DFT results

## monoclinic BiMnO3 (space group C2/c)
BEEF-vdW results
remark: without LO-TO splitting
highest zone-center phonon frequency: 503 cm-1
experimental value: highest zone-centre phonon 637 cm⁻¹ (at 300 K, by Raman spectroscopy, on a single crystal)

## rocksalt CrN
HSE06+D3 results
remark: without LO-TO splitting
highest zone-center phonon frequency: 444 cm-1
experimental value: CrN (Fm-3m): highest zone-centre phonon 403 cm⁻¹ (film, 300 K, far-infrared ellipsometry)

## MgO (space group Fm-3m)
BEEF-vdW results
remark: without LO-TO splitting
highest zone-center phonon frequency: 363 cm-1
experimental value: highest zone-centre phonon 401 cm⁻¹ (rocksalt, powder, IR absorption)

## α-Cr2O3
PBE+U results
remark: without LO-TO splitting
highest zone-center phonon frequency: 637 cm-1

## spinel ZnCr2S4 (space group Fd-3m)
SCAN results
remark: without LO-TO splitting
highest zone-center phonon frequency: 391 cm-1

## 312 MAX phase C2GeTi3
vdW-DF2 results
remark: without LO-TO splitting
highest zone-center phonon frequency: 612 cm-1
experimental value: highest zone-centre phonon 664 cm⁻¹ (highest Raman-active mode, A1g, Raman spectroscopy)

## orthorhombic PdSe2
revPBE results
remark: it relaxed far from the starting structure; without LO-TO splitting
highest zone-center phonon frequency: 252 cm-1
experimental value: highest zone-centre phonon 271.5 cm⁻¹ (orthorhombic puckered pentagonal layered, 300 K, Raman)

## F6Rb2Zr (space group P-3m1)
r2SCAN+D3 results
remark: without LO-TO splitting
highest zone-center phonon frequency: 581 cm-1

## stibnite S3Sb2 (space group Pnma)
SCAN results
remark: without LO-TO splitting
highest zone-center phonon frequency: 338 cm-1

## B2 ClCs
MS2 results
remark: without LO-TO splitting
highest zone-center phonon frequency: 89 cm-1
experimental value: ClCs (Pm-3m): highest zone-centre phonon 101 cm⁻¹ (film, far-infrared transmission)

## AlN
DFT (PBEsol) results
remark: without LO-TO splitting
highest zone-center phonon frequency: 713 cm-1
experimental value: AlN (F-43m): highest zone-centre phonon 646 cm⁻¹ (film, infrared spectroscopic ellipsometry)

## perovskite KCoF3 (space group Pm-3m)
r2SCANh results
remark: without LO-TO splitting
highest zone-center phonon frequency: 445 cm-1
experimental value: highest zone-centre phonon 422.9 cm⁻¹ (infrared reflectivity fit)

## cubic CoO (space group Fm-3m)
BLYP results
remark: without LO-TO splitting
highest zone-center phonon frequency: 324 cm-1
experimental value: highest zone-centre phonon 335.2 cm⁻¹ (295 K, infrared reflectivity)

## SrFe2As2 (space group I4/mmm)
DFT (PBEsol) results
remark: without LO-TO splitting
highest zone-center phonon frequency: 328 cm-1
experimental value: highest zone-centre phonon 264 cm⁻¹ (tetragonal ThCr2Si2 type, 300 K, polarized Raman scattering)

## Li3NiCoMnO6 (space group C2)
hybrid DFT (HSE06) results
remark: without LO-TO splitting
highest zone-center phonon frequency: 632 cm-1

## TeYb (space group Fm-3m)
OFR2 results
remark: without LO-TO splitting
highest zone-center phonon frequency: 125 cm-1
experimental value: zone-centre TO phonon 98 cm⁻¹ (IR)